formula	symmetry	experimental value	theory	remark	result
film of rhombohedral yttrium oxyfluoride (0001) on hexagonal tungsten disulfide (0001)	-	-	r2SCAN+rVV10 with HSE06 band edges	-	hole barrier from YOF into WS$_2$ -2.23 eV; electron barrier from WS$_2$ into YOF 2.93 eV
cubic lanthanum monotelluride (100)/hexagonal magnesium(0001) junction	-	-	r2SCAN+rVV10	-	interface separation energy 0.803 J/m2; shortest interatomic distance across the interface 2.99 angstrom; contact potential difference V$_{CPD}$ -1.10 eV
rhombohedral GST124(0001)/cubic silicon(111) junction	-	-	r2SCAN+rVV10	-	shortest interatomic distance across the interface 2.66 angstrom
Ni$_2$HfGa	Fm$\bar{3}$m	-	r2SCAN	-	D$_{calc}$ 11.11 g/cm³; ΔE vs. competing phases 56 meV per atom; cohesive energy (E$_{coh}$) 5.18 eV per atom; electronic density of states at the Fermi level N(E$_F$) 0.68 per eV per atom
orthorhombic BaAg$_2$(011)/tetragonal manganese(II) fluoride (101)	-	-	r2SCAN+rVV10 with HSE06 band edges	this method failed a lab check: a barrier's change between two metals on one substrate	Schottky barrier height for electrons 1.06 eV; Schottky barrier height for holes 3.76 eV
film of hexagonal cadmium bromide (0001) [4H polytype] on tetragonal potassium tetrachloroplatinate (100)	-	-	r2SCAN+rVV10 with HSE06 band edges	-	hole barrier from CdBr$_2$ into K$_2$PtCl$_4$ -2.62 eV; electron barrier from K$_2$PtCl$_4$ into CdBr$_2$ -1.81 eV
Si/Si0.5625Ge0.4375 on Si(110)	-	-	HSE06 + SOC	-	electron barrier from Si into Si$_{0.5625}$Ge$_{0.4375}$ 0.0999 eV; hole barrier from Si into Si$_{0.5625}$Ge$_{0.4375}$ -0.471 eV; calculated bandgap of Si 1.12 eV; calculated bandgap of Si$_{0.5625}$Ge$_{0.4375}$ 0.752 eV
cubic YNi$_2$(111)/trigonal Ag$_2$BaS$_2$(0001)	-	-	r2SCAN+rVV10 with HSE06 band edges	this method failed a lab check: a barrier's change between two metals on one substrate	Schottky barrier height for electrons -0.0522 eV; Schottky barrier height for holes 2.04 eV
trigonal SrMg$_2$Sb$_2$(0001)/cubic gallium arsenide (110) junction, fit 3	-	-	r2SCAN+rVV10	-	interface separation energy 0.692 J/m2; shortest interatomic distance across the interface 2.54 angstrom; interface dipole (ID) -1.24 eV
platinum(001)/sodium fluoride (001)	-	-	r2SCAN+rVV10	this method failed a lab check: a work of adhesion's change between two substrates	work of interfacial separation per unit area 0.450 J/m2; interfacial work of adhesion (bounded above by 2γ of the metal) 0.452 J/m2; Young's contact angle 145 °
Fm-3m TiN(100) on I-4 ZnIn2Se4(001), fit 2	-	-	r2SCAN+rVV10 with HSE06 band edges	this method failed a lab check: a barrier's change between two metals on one substrate	Schottky barrier height for electrons 0.0262 eV; Schottky barrier height for holes 1.79 eV
cubic vanadium dihydride (111)/rhombohedral indium fluoride (01$\bar{1}$2), fit 2	-	-	r2SCAN+rVV10 with HSE06 band edges	this method failed a lab check: a barrier's change between two metals on one substrate	Schottky barrier height for electrons 1.50 eV; Schottky barrier height for holes 4.94 eV
In$_x$Ga$_{1-x}$Sb (x = 0.1875)/In$_{0.25}$Al$_{0.75}$As$_{0.6875}$Sb$_{0.3125}$ heterostructure, (001) orientation, at the in-plane lattice constant of InAs	-	-	HSE06 + SOC	-	electron barrier from In$_{0.1875}$Ga$_{0.8125}$Sb into In$_{0.25}$Al$_{0.75}$As$_{0.6875}$Sb$_{0.3125}$ 0.155 eV; hole barrier from In$_{0.1875}$Ga$_{0.8125}$Sb into In$_{0.25}$Al$_{0.75}$As$_{0.6875}$Sb$_{0.3125}$ 0.681 eV; calculated bandgap of In$_{0.1875}$Ga$_{0.8125}$Sb 0.439 eV; calculated bandgap of In$_{0.25}$Al$_{0.75}$As$_{0.6875}$Sb$_{0.3125}$ 1.27 eV
Zn(C3H2O2N3)(HCO2)	Pca21	volume = 11.68 Å³/atom (123 K, diffraction)	r2SCAN	-	cell volume per atom 12 Å³ per atom
film of orthorhombic germanium selenide (001) on orthorhombic gadolinium scandate (100)	-	-	r2SCAN+rVV10 with HSE06 band edges	4f levels left out	hole barrier from GeSe into GdScO$_3$ 3.10 eV; electron barrier from GdScO$_3$ into GeSe -1.85 eV
cubic lead sulfide (100)/tetragonal magnesium silicon arsenide (110) junction, fit 3	-	-	r2SCAN+rVV10	-	interface separation energy 0.731 J/m2; shortest interatomic distance across the interface 2.19 angstrom; interface dipole (ID) -0.708 eV